Within r²SCAN, CuGaS2 [Cc, #9] is found to have a volume per atom of 19 A^3/atom. As measured, CuGaS2 (I-42d) has a volume of 18.75 Å³/atom (diffraction).